- BiSbSe2 (P3m1): PBE+D3(BJ) mass per unit volume 7.254 g/cm^3, average nearest-neighbor distance 2.893 Å, lattice parameter along the a axis 4.155 Å, lattice constant c 22.45 Å, average first-shell bond length around the Se site 3.027 Å
- potarite (PdHg) (P4/mmm), +4.5% biaxial strain in the (001) plane: AM05 mean atomic volume 17.1 Å^3/atom; vs observed: unstrained PdHg (P4/mmm): volume 16.95 Å³/atom (diffraction)
- RbCd2AsS (I-4m2): PET-MAD-S 1.6 (machine-learned potential) min. optical phonon freq. at Γ (imag. as negative) 32.77 cm⁻¹
- MgCdZn2S4 (P3m1): PBEsol B0 67 GPa
- GaN (P63/mmc), at 1.5 GPa: r²SCAN+rVV10 C11 464.3 GPa, C12 228.2 GPa, C13 10.25 GPa, C33 48.60 GPa, C44 -5.42 GPa
- InAlO3 (P63/mmc): LAK electron effective mass m* 0.30 m_e
- AlB2N3 (R32): HSE06 computed band-gap energy 3.44 eV
- NbCo2Al (P4/mmm): PW91 density of electronic states g(E) within roughly 0.2 eV on either side of the Fermi level 0.884 states/eV per atom, avg. Fermi velocity vF 2.452 10⁵ m/s
- cubic CdS (F-43m), +3% biaxial strain in the (111) plane: GW (G0W0@PBE) computed band-gap energy 1.54 eV; vs observed: unstrained CdS (sphalerite, F-43m): band gap 2.42 eV (298 K)
- Ag2Cu2Al3 (I4mm): SevenNet-l3i5 (machine-learned potential) (remark: doubtful: it relaxed to a cell whose proportions differ from the given one's by over 8%) C11 107.4 GPa, C12 109.0 GPa, C13 104.5 GPa, C33 123.2 GPa, C44 33.58 GPa
- Mg3Li2Au (P-3m1), -0.75% biaxial strain in the (10-10) plane: PBEsol density of electronic states g(E) within roughly 0.2 eV on either side of the Fermi level 0.340 states/eV per atom, energy difference ΔE with respect to the unstrained lattice 0.837 meV atom⁻¹, average in-plane stress (tensile positive) -0.799 GPa
- NbW2Mo2 (Cm), +1.2% biaxial strain in the (001) plane: PET-MAD-S 1.6 (machine-learned potential) mean atomic volume 16.5 Å^3/atom
- MnSe (Cmc21), +2% uniaxial strain along [010]: PBE+U maximum spin magnetic moment on a single atom 4.452 μB
- Cd6S3Se2Te (Cm): PBEsol lattice parameter along the a axis 15.74 Å, cell length b 4.269 Å, lattice constant c 10.14 Å, mass per unit volume 5.336 g/cm^3, average nearest-neighbor distance 2.569 Å, angle β between the conventional lattice vectors a and c 105.4 °
- Sc3TlB (Pm-3m), at 6 GPa: PBEsol mean atomic volume 18.7 Å^3/atom; vs observed: Sc3TlB (Pm-3m) at ambient pressure: volume 18.47 Å³/atom (diffraction)
- CoNiGeSi (Pm): PBE mean atomic volume 12.8 Å^3/atom
- TaNbN2 (Imm2): PBEsol Debye temperature derived from elastic moduli 701.7 K
- Sr2FeNbO6 (P4/mmm), +1.5% biaxial strain in the (110) plane: r2SCAN lattice parameter along the a axis 3.974 Å, lattice constant c 8.178 Å, mass per unit volume 5.401 g/cm^3, average nearest-neighbor distance 2.119 Å, shortest Nb–X distance (X in the first shell) 1.966 Å, maximum first-shell bond length around niobium 1.987 Å
- HfTi3O8 (C2/m), +1.2% shear strain between [001] and [010]: r2SCAN average nearest-neighbor distance 1.964 Å, shortest Hf–X distance (X in the first shell) 2.054 Å, maximum first-shell bond length around hafnium 2.063 Å
- Na2ClI (Amm2): rev-vdW-DF2 mass per unit volume 2.912 g/cm^3, average nearest-neighbor distance 2.828 Å, lattice parameter along the a axis 4.197 Å, cell length b 4.039 Å, lattice constant c 14.02 Å, average first-shell bond length around the Na site 3.371 Å
- In4GaP2Sb3 (R3m): PET-OMat-S (machine-learned potential) min. optical phonon freq. at Γ (imag. as negative) 25.15 cm⁻¹
- SrAg4AsSb (R3m), -1.6% uniaxial strain along [0001]: PBEsol mean transverse normal strain 0.315 %
- orthorhombic NiGe, -3% biaxial strain in the (010) plane, other dimensions held: PBE computed band-gap energy 0.00 eV
- Li3Ag2F5 (Immm), +0.8% biaxial strain in the (001) plane: r2SCAN electron effective mass m* 0.94 m_e